Calculations on a (110) surface slab of indium monoantimonide (around 12 Å in thickness) with PBE yield a calculated VBM–CBM gap of 0.6 eV.
With LDA, we obtain for Ni3Cd2Sn2 (C2/m) a calculated VBM–CBM gap of 0.0 eV.
With optB86b-vdW, we obtain for rhenium ditelluride (Pa-3, cubic) a calculated VBM–CBM gap of 0.0 eV.
With PBEsol, we obtain for MgCdTe2 (P3m1, trigonal) a calculated VBM–CBM gap of 1.3 eV.
Calculations on Sc3AlN4 (P2/c, monoclinic) with r²SCAN yield a calculated VBM–CBM gap of 0.7 eV.
Calculations on Mg4SiGe (P4/mmm, tetragonal) with PBE0 yield a calculated VBM–CBM gap of 1.1 eV.
With PBE0, we obtain for Bi2Sb6SeSTe10 (Pm, monoclinic) a calculated VBM–CBM gap of 0.8 eV.
With r²SCAN, we obtain for Zr10SiAsSb6 (P-31m, trigonal) a calculated VBM–CBM gap of 0.0 eV.
Calculations on a (100) slab of stishovite (silicon(IV) oxide) (6.3 Å slab) with PBEsol yield a calculated VBM–CBM gap of 4.6 eV. In experiments on bulk SiO2 (P42/mnm), the optical gap is 8.75 eV (single crystal, 290 K, optical absorption threshold).
With HSE06, we obtain for Sc4ZrTi2O12 (R-3, rhombohedral) a calculated VBM–CBM gap of 4.6 eV.
With GLLB-SC, we obtain for cubic BAs (F-43m) a calculated VBM–CBM gap of 1.7 eV. Experimentally, it has a band gap of 1.8 eV (approximate value).
With HSEsol, we obtain for ceria (ceric oxide) a calculated VBM–CBM gap of 3.6 eV. Experiment gives it a band gap of 3.2 eV (approximate value).
Calculations on a (100) slab of HfWO4 (P-1, triclinic) (15.0 Å slab) with PBE yield a calculated VBM–CBM gap of 0.0 eV.
With PBE+D3, we obtain for a (010) slab of Ga2AlSb3 (Imm2, orthorhombic) (13.0 Å slab) a calculated VBM–CBM gap of 0.5 eV.
With AM05, we obtain for SrAg2 (Imma, orthorhombic) a calculated VBM–CBM gap of 0.0 eV.
Calculations on the (110) surface of rock-salt YN (Fm-3m) (20.8 Å film) with HSE06@PBE (remark: doubtful: the step to a band edge, which was taken from another method's bands, may not hold here) yield a calculated VBM–CBM gap of 1.1 eV. Experimentally, bulk YN (Fm-3m) has a band gap of 1.5 eV.
With HSE06, we obtain for MgZnSi2O6 (R3, rhombohedral) a calculated VBM–CBM gap of 6.3 eV.
Calculations on zinc-blende BP (F-43m) with HSE06 yield a calculated VBM–CBM gap of 2.0 eV. Experiment gives it a band gap of 2.0 eV (zinc blende).
Calculations on a (101) slab of α-diplatinum silicide (6.6 Å slab) with PBEsol yield a calculated VBM–CBM gap of 0.0 eV.
Calculations on SiGe (P-6m2, hexagonal) with r²SCAN yield a calculated VBM–CBM gap of 0.6 eV. As measured, Si0.5Ge0.5 (alloy, amorphous) has an optical gap of 1.43 eV (film, hydrogenated a-Si,Ge:H, about 50 at.% Ge, magnetron sputtered, Tauc plot).
With PBEsol, we obtain for a (100) surface slab of Mo2SiGe (roughly 10 Å in thickness, outermost Mo sites occupied by V) a calculated VBM–CBM gap of 0.0 eV.
Calculations on a (100) slab of D022 titanium trialuminide (9.6 Å slab) with PBE yield a calculated VBM–CBM gap of 0.0 eV. In the lab, bulk TiAl3 (phase not stated) shows a band gap of 0 eV (metallic, no gap).
Calculations on Al6As2PSb3 (Cm, monoclinic) with optB88-vdW yield a calculated VBM–CBM gap of 0.5 eV.
With HSE06@PBE, we obtain for CdHgZn2S4 (P3m1, trigonal) a calculated VBM–CBM gap of 1.8 eV.
Calculations on a (001) surface slab of rubidium tetrahydridoborate (approximately 10 Å thick, indexed in the ordered unit cell, with Cl on the outermost H sites) with HSE06 yield a calculated VBM–CBM gap of 2.4 eV.
Calculations on a (110) slab of body-centered cubic vanadium metal (12.6 Å slab) with vdW-DF-C09 yield a calculated VBM–CBM gap of 0.0 eV. Measurements on bulk V (Im-3m) find a band gap of 0 eV (a metal, no gap).
Calculations on a nanosheet of MoSeTe (P-3m1, trigonal) (3 layers thick) with HSE06@PBE yield a calculated VBM–CBM gap of 1.0 eV.
Calculations on a (001) slab of ReSTe (F-43m, cubic) (10.2 Å slab) with SCAN yield a calculated VBM–CBM gap of 0.0 eV.
With PBE, we obtain for a (100) slab of stannite copper cadmium germanium selenide (5.7 Å slab) a calculated VBM–CBM gap of 0.8 eV. Experiment gives bulk Cu2CdGeSe4 (tetragonal stannite, I-42m) a band gap of 1.2 eV (single crystal, 300 K, optical absorption).
Calculations on GdLi (Pm-3m) with PBE yield a calculated VBM–CBM gap of 0.0 eV.
With PBE, we obtain for the (10-11) surface of AlCu (R-3m) (7.2 Å film) a calculated VBM–CBM gap of 0.0 eV. Experiment gives bulk AlCu (C2/m) a band gap of 0 eV (metallic, no gap).
With GLLB-SC, we obtain for a nanosheet of InGaSeTe (Cm, monoclinic) (1 monolayer) a calculated VBM–CBM gap of 2.2 eV.